HSE06 run on InPt5Si in P4/mmm finished: density of states within about 0.2 eV of the Fermi energy = 0.334 states/eV per atom
r2SCAN run on Ba3InO in Pm-3m, +2% biaxial strain in the (001) plane finished: density of states within about 0.2 eV of the Fermi energy = 0.922 states/eV per atom, intraband plasma frequency ωp (isotropic average) = 2.994 eV, bare in-plane plasma frequency ωp,ab = 2.958 eV, Drude plasma frequency for light polarized along c = 3.065 eV, (ρλ)_avg over directions = 18.98 10⁻¹⁶ Ω m², basal-plane ρλ = 19.69 10⁻¹⁶ Ω m²
r2SCAN-L run on Nb3ZrC2N2 in P4/mmm finished: density of states within about 0.2 eV of the Fermi energy = 0.402 states/eV per atom
HSE12s run on VTi3Zr2O2 in Imm2, -2.4% axial strain in the [010] direction finished: density of states within about 0.2 eV of the Fermi energy = 0.450 states/eV per atom
r2SCAN+rVV10 run on Fe3Ge in Fm-3m, under uniaxial strain of +2.4% in the [111] direction, other dimensions fixed finished: density of states within about 0.2 eV of the Fermi energy = 0.815 states/eV per atom, average Fermi velocity = 3.429 10⁵ m/s, spin polarisation near the Fermi level = -53.45 %, highest spin magnetic moment among all atomic sites = 2.720 μB, strain energy = 5.733 meV/atom, σ (uniaxial, tension positive) = 6.166 GPa; vs experiment: unstrained Fe3Ge (Pm-3m): ordered moment 2.2 μB (for Fe, by magnetisation measurements)
LDA run on Ru2ScGeP in I4mm finished: density of states within about 0.2 eV of the Fermi energy = 0.350 states/eV per atom
r2SCAN run on FeMn3 in Pm-3m finished: density of states within about 0.2 eV of the Fermi energy = 1.417 states/eV per atom, average Fermi velocity = 3.168 10⁵ m/s, arithmetic mean of the Voigt and Reuss shear moduli = 150.8 GPa, polycrystalline Young's modulus (Hill) = 389.6 GPa, elastic stiffness c11 = 433.7 GPa, elastic stiffness c12 = 249.9 GPa
PBEsol run on VAu2 in Immm (remark: not the ground state) finished: density of states within about 0.2 eV of the Fermi energy = 1.098 states/eV per atom, average Fermi velocity = 2.166 10⁵ m/s, spin polarisation near the Fermi level = 70.68 %, arithmetic mean of the Voigt and Reuss shear moduli = 45.11 GPa, polycrystalline Young's modulus (Hill) = 124.4 GPa, highest spin magnetic moment among all atomic sites = 1.537 μB
BLYP run on IrLaCaSr2 in P4/mmm finished: density of states within about 0.2 eV of the Fermi energy = 0.706 states/eV per atom
r2SCAN run on AlCuPdIr in F-43m finished: density of states within about 0.2 eV of the Fermi energy = 0.356 states/eV per atom, average Fermi velocity = 5.744 10⁵ m/s
r2SCAN run on Re3Si in Pm-3n finished: density of states within about 0.2 eV of the Fermi energy = 0.877 states/eV per atom
r2SCAN+SOC run on Pt2Au in I4/mmm finished: density of states within about 0.2 eV of the Fermi energy = 0.989 states/eV per atom
BEEF-vdW run on InNiAu in F-43m, lattice fixed to that of AuAgIn finished: density of states within about 0.2 eV of the Fermi energy = 0.894 states/eV per atom, average Fermi velocity = 4.520 10⁵ m/s, highest spin magnetic moment among all atomic sites = 0.000 μB
r2SCAN+rVV10 run on Si2Te in Cmcm, at p = 2 GPa finished: density of states within about 0.2 eV of the Fermi energy = 0.119 states/eV per atom
optB88-vdW run on AgRu2W in Cmcm finished: density of states within about 0.2 eV of the Fermi energy = 1.037 states/eV per atom
MS1 run on AuTi3N in Pm-3m, +3% biaxial strain in (001), no Poisson relaxation finished: density of states within about 0.2 eV of the Fermi energy = 0.579 states/eV per atom, spin polarisation near the Fermi level = 42.34 %, highest spin magnetic moment among all atomic sites = 0.412 μB, strain energy = 26.43 meV/atom, average of the two in-plane principal stresses (tension taken as positive) = 10.24 GPa
r2SCAN+SOC run on MoZrSi2 in P21/m, lattice fixed to that of ZrTiSi2 finished: density of states within about 0.2 eV of the Fermi energy = 0.641 states/eV per atom
HSE06 run on BaCaMg in I4mm finished: density of states within about 0.2 eV of the Fermi energy = 0.969 states/eV per atom, average Fermi velocity = 3.249 10⁵ m/s
HSEsol+SOC run on MoAs in P-6m2 finished: density of states within about 0.2 eV of the Fermi energy = 0.325 states/eV per atom, average Fermi velocity = 7.077 10⁵ m/s
r2SCAN run on β-AlCo, (111) biaxial strain, ε = +2% finished: density of states within about 0.2 eV of the Fermi energy = 0.433 states/eV per atom, average Fermi velocity = 2.971 10⁵ m/s, strain energy = 12.46 meV/atom, average of the two in-plane principal stresses (tension taken as positive) = 8.585 GPa
PBEsol run on Ta3Zr2CN4 in P3m1 finished: density of states within about 0.2 eV of the Fermi energy = 0.520 states/eV per atom, arithmetic mean of the Voigt and Reuss shear moduli = 176.5 GPa, polycrystalline Young's modulus (Hill) = 440.9 GPa, elastic stiffness c11 = 543.4 GPa, elastic stiffness c12 = 175.9 GPa, elastic stiffness c13 = 115.3 GPa
PBEsol run on Ag2MgSc3 in P4/mmm finished: density of states within about 0.2 eV of the Fermi energy = 1.016 states/eV per atom, arithmetic mean of the Voigt and Reuss shear moduli = 29.23 GPa, polycrystalline Young's modulus (Hill) = 76.79 GPa, elastic stiffness c11 = 102.4 GPa, elastic stiffness c12 = 58.61 GPa, elastic stiffness c13 = 61.19 GPa
LDA run on HfTiGa2 in P4/mmm finished: density of states within about 0.2 eV of the Fermi energy = 0.646 states/eV per atom, average Fermi velocity = 4.874 10⁵ m/s
PBEsol+SOC run on Co3RuZr2 in R-3m finished: density of states within about 0.2 eV of the Fermi energy = 1.176 states/eV per atom
rSCAN run on Ag2AuHf in I4/mmm finished: density of states within about 0.2 eV of the Fermi energy = 0.507 states/eV per atom, average Fermi velocity = 4.848 10⁵ m/s
LDA run on Ti2WZr in Fm-3m finished: density of states within about 0.2 eV of the Fermi energy = 1.750 states/eV per atom, average Fermi velocity = 3.897 10⁵ m/s
optB86b-vdW run on Pb2CuO4 in I4/mmm finished: density of states within about 0.2 eV of the Fermi energy = 0.412 states/eV per atom
optB88-vdW run on SnAlY6 in P4/mmm, lattice fixed to that of Sc6AlSn finished: density of states within about 0.2 eV of the Fermi energy = 0.957 states/eV per atom
LDA run on AlTi2ZrB in P4/mmm finished: density of states within about 0.2 eV of the Fermi energy = 0.624 states/eV per atom
HSE06 run on CuW7 in C2/m, lattice fixed to that of W7Ag finished: density of states within about 0.2 eV of the Fermi energy = 0.335 states/eV per atom
r2SCAN run on BaSr3Pd in I4mm finished: density of states within about 0.2 eV of the Fermi energy = 0.664 states/eV per atom, intraband plasma frequency ωp (isotropic average) = 1.692 eV, bare in-plane plasma frequency ωp,ab = 1.591 eV, Drude plasma frequency for light polarized along c = 1.877 eV, (ρλ)_avg over directions = 49.83 10⁻¹⁶ Ω m², basal-plane ρλ = 56.46 10⁻¹⁶ Ω m²
TM run on PtGe in R-3m finished: density of states within about 0.2 eV of the Fermi energy = 0.339 states/eV per atom, average Fermi velocity = 10.25 10⁵ m/s